Calculated properties

WC run on lithium fluoride (LiF) finished: average volume per atom = 8.3 Å³ per atom; vs lab value: volume = 8.17 Å³/atom (diffraction)
r²SCAN run on Mo₃Ge₂Si₄ (Fmm2, #42) finished: average volume per atom = 13.9 Å³ per atom
PET-OMat-S (machine-learned potential) run on Fe₃CoPtNi (P3m1, #156), ε_biax = -2.25% in the (0001) plane finished: average volume per atom = 11.9 Å³ per atom
PBEsol run on layered LiNiO2 (R-3m) finished: average volume per atom = 8.2 Å³ per atom